Calculated properties

[GGA-PBE] TiZr2Al (#166): lattice constant a = 4.838 Å, lattice constant c = 11.79 Å, density = 5.364 g/cm³, mean distance to the nearest neighbour = 2.942 Å, shortest distance from Al to its first shell of neighbours = 2.956 Å, longest distance from Al to its first shell of neighbours = 2.958 Å
[r2SCAN0] CdZnGeO4 (#74), +0.5% biaxial strain parallel to (010): calculated band gap = 3.59 eV
[GGA-PBEsol] BaSrHf2O6 (Cmmm), +0.75% uniaxial strain along [100]: lattice constant a = 8.271 Å, lattice constant b = 8.247 Å, lattice constant c = 4.141 Å, density = 7.970 g/cm³, mean distance to the nearest neighbour = 2.212 Å, shortest distance from Ba to its first shell of neighbours = 2.781 Å
[GGA-PBE] hcp Cu (#194), +2% (0001) biaxial strain, out-of-plane dimension fixed: lowest optical phonon at the zone centre (negative if imaginary) = 101.9 cm⁻¹
[AM05] cubic MgPb2TeO6, +1.5% biaxial strain parallel to (001): calculated band gap = 2.51 eV
[DFT-LDA] A15 Mo3Al (Pm-3n): density = 8.901 g/cm³, mean distance to the nearest neighbour = 2.521 Å, lattice constant a = 4.897 Å, mean distance from the Al site to its 12 nearest neighbours = 2.738 Å; vs lab value: density = 8.619 g/cm³ (X-ray), a = 4.95 Å (A15)
[SCAN] tetradymite-type Sb2SeTe2: calculated band gap = 0.00 eV; vs lab value: band gap = 0.34 eV (296 K, optical transmission)
[HSE06 hybrid DFT] Pb2ZrTiO6 (P4/mmm): calculated smallest direct gap = 2.853 eV